Simulation summary

According to GGA-PBEsol, VC [P-6m2] has a frequency of the lowest Γ-point optical mode (negative values denote imaginary frequencies) of 518.6 cm-1.

According to LDA, Cu2InAlTe4 [I-4] has a volume per atom of 27.5 Å^3/atom.

According to rev-vdW-DF2, Bi2Sb2S3Te3 [R3m] (+3% biaxial strain in the (001) plane) has an electron effective mass m* of 0.19 m₀.

At the rVV10 level, B3N2P [P63/mmc] (remark: without LO-TO splitting) shows an ω_max(Γ) of 1519 cm-1.

According to GGA-PBEsol, HfTi3Se5O3 [Pmm2] (at 9 GPa) has a theoretical energy gap of 0.00 eV.

At the r²SCAN level, GaBAs2 [P-4m2] shows a C33 of 190.7 GPa, a C44 of 87.69 GPa, a VRH Poisson's ratio of 0.201, an empirical-model Hv of 11.10 GPa, a longitudinal wave speed c_L in a polycrystal of 6.073 km s⁻¹ and a transverse wave speed c_T in a polycrystalline solid of 3.717 km s⁻¹.

According to EAM (force field), Ti2Ag [I4/mmm] has a volume per atom of 17.9 Å^3/atom.

At the GGA-PBEsol level, Li2NbBiO6 [R3] (R3-type order, 40% pairs of dissimilar atoms) shows a density ρ of 5.735 g/cm3, a mean nearest-neighbour distance of 1.956 Å, a cell length a of 5.365 Å and a c of 28.70 Å.

According to GGA-PBE, ordered In1.5Al0.5O3 [R3] has a cell length a of 5.392 Å, a c of 14.26 Å, a density ρ of 6.485 g/cm3, a mean nearest-neighbour distance of 2.017 Å, a shortest center-to-vertex distance in the O coordination polyhedron of 1.935 Å and a maximum distance from O to its first-shell neighbors of 2.309 Å.

According to LDA, ScFeGe [P-62m] (-0.5% (10-10) biaxial strain) has an electronic density of states near the Fermi level (within about 0.2 eV) of 1.139 states/eV per atom, a spin polarization P close to the Fermi level of -52.44 % and a largest local magnetic moment (spin contribution) of 1.621 Bohr magnetons. Experiment gives unstrained ScFeGe (hexagonal Fe2P-type, P-62m) an ordered moment of 0.53 μB (single crystal, for Fe, 4 K, single-crystal neutron diffraction).

According to PW91, ZnSnS2 [Pmm2] has a theoretical energy gap of 0.00 eV.

At the PET-OMAD-S (machine-learned potential) level, GeSi5 [P3m1] shows a volume per atom of 20.4 Å^3/atom.